DFT results

DFT-r2SCAN gives TiTaCo2Al4 (space group Pmm2) (+0.75% biaxial strain in the (010) plane) a mean atomic volume of 14.1 Å³ per atom.

PET-OMat-S (machine-learned potential) predicts that BaLa2Se3 (space group P-3m1) has a bulk modulus K of 53 GPa.

PET-MAD-S 1.6 (machine-learned potential) gives CaZnGa3 (space group I-4m2) a lowest zone-center optical phonon frequency (negative if imaginary) of 42.83 cm^-1.

DFT-r2SCAN predicts that AlGeTaO6 (space group P4_2nm) has a conduction-band effective mass of 0.75 m₀.

DFT-HSE06 predicts that NbNi3 (space group Pmmn) has a mean atomic volume of 11.9 Å³ per atom. Measurements on it find a volume of 12.44 Å³/atom (diffraction).

DFT-PBEsol gives K5CoSeO2 (space group P4/mmm) a bulk modulus K of 26 GPa.

DFT-r2SCAN gives ScCu (space group Pm-3m) (same cell size and shape as ScAg) a bulk modulus K of 46 GPa.

PET-OMat-S (machine-learned potential) gives Fe3GaN (space group Cmcm) (under biaxial strain of +1% in the (001) plane) a mean atomic volume of 10.8 Å³ per atom.

MS0 predicts that AsCl5 (space group P63/mmc) has a conduction-band effective mass of 0.63 m₀.

DFT-PBEsol predicts that Co4Ni5Pt (space group Amm2) has a magnetic moment per atom of 1.03 μ_B/atom.

MS-B86bl predicts that MnCo2InN (space group P4/mmm) has a magnetic moment per atom of 0.96 μ_B/atom.

DFT (LDA) predicts that C10H6As4O4 (space group Fmmm) has a N(E) within ~0.4 eV of E_F of 0.063 states/eV per atom.

LC-ωPBE predicts that HgMg5Se4Te2 (space group P3m1) has a theoretical E_gap of 6.03 eV.

DFT-r2SCAN predicts that K2LiAs (space group Cmcm) has an elastic Debye temperature θ_D of 228.9 K.

DFT-HSE06 gives U3Si (space group Pm-3m) a mean atomic volume of 18.8 Å³ per atom. When it is measured, the volume is 20.52 Å³/atom (diffraction).

DD-r2SCANH predicts that C2H6Hg (space group P2_1/c) (at a pressure of 2 GPa) has a theoretical minimum direct band gap of 6.635 eV.

DFT-r2SCAN gives CsSe3 (space group P-1) a formation enthalpy of -0.65 eV atom⁻¹.

DFT-HSE06 gives SrCaSe4 (space group C2/m) a theoretical E_gap of 0.00 eV.

DFT-r2SCAN gives SrCoCuGe2 (space group I-4m2) a mean atomic volume of 18.2 Å³ per atom.

DFT (LDA) gives Fe4Cd3Ge (space group P4/mmm) a N(E) within ~0.2 eV of E_F of 0.909 states/eV per atom, a spin polarization around the Fermi energy of -61.29 % and a largest atomic spin magnetic moment of 2.405 μ_B.

DFT-r2SCAN predicts that MgCd2Te3 (space group C2) (under +4.5% shear between [100] and [010]) has a directionally averaged hole effective mass (harmonic mean) of 0.428 m₀, a strain energy of 3.340 meV atom⁻¹ and a shear stress σ_s of 0.767 GPa.

HISS predicts that CoNi3Cu4 (space group Cmm2) has a magnetic moment per atom of 0.63 μ_B/atom.

DFT-PBEsol gives CsRbOsO4 (space group I-4) a C33 of 18.59 GPa, a C44 of 2.02 GPa and a Hill-averaged Poisson ratio of 0.400.

DFT-PBEsol predicts that Ti2MnIr2PdAl2 (space group P-4m2) (under biaxial strain of +2.4% in the (001) plane) has a mean atomic volume of 14.0 Å³ per atom.